First-principles data

Within r2SCAN, Cs2FKO5Os (P4mm, #99) is found to have a mean atomic volume of 19.8 Å³/atom.
Within r2SCAN+rVV10, Ac6I10Ni (P-1, #2) is found to have a net spin moment of 0.00 μB per atom.
Within HSE06, CsAs4O6F (C2/m) is found to have a calculated band gap of 4.43 eV.
Br6Cs2S (Fm-3m, #225) was studied in r2SCAN, where its r2SCAN electronic dielectric constant equals 4.45.
In experiments on CsPbF3 (R3c), the volume is 21.84 Å³/atom (diffraction). Within PBEsol, at 300 K with vibrations, CsPbF3 (R3c) is found to have a V(300 K) from PBEsol including phonons of 22.49 Å³/atom.
BaPb5Rh3 (P6/mmm, #191) was studied in r2SCAN, where its K0 equals 43 GPa.
InLaS4Sr2 (Cmmm, #65) was studied in HSE06, where its calculated band gap equals 1.62 eV.
Ti4As3 (I-43d) was studied in PBE, where its formation enthalpy equals -0.90 eV per atom.
Ag2La (Imma, #74) was studied in r2SCAN, where its net spin moment equals 0.00 μB per atom.
Within r2SCAN, Mg2Mn3NiO8 (C2/m, #12) is found to have a mean atomic volume of 10.4 Å³/atom.
CoF8Mn (Imm2, #44) was studied in r2SCAN+U, where its net spin moment equals 0.40 μB per atom.
AcBa2NbO6 (P2_1, #4) was studied in r2SCAN, where its formation enthalpy equals -3.22 eV per atom.
AlLiPd2 (Fm-3m, #225) was studied in r2SCAN, where its formation enthalpy equals -0.81 eV per atom.
IScTe (Pmmn, #59) (gap: HSE06, wavelength: 589, thickness: 500) was studied in r2SCAN+D4 with independent particles and HSE06's gap, where its high-frequency dielectric constant ε∞ in the independent-particle approximation equals 7.29.
Within r2SCAN+U, CoFO2Sr (Pmmm, #47) is found to have a D_calc of 5.52 g/cm^3 and a DOS at the Fermi level of 0.20 per eV per atom.
CdNi2O3 (P-3m1) (start: HSE06) was studied in DFT (HSE06), where its energy gap Eg of the HSE06 starting point for one-shot GW equals 2.48 eV.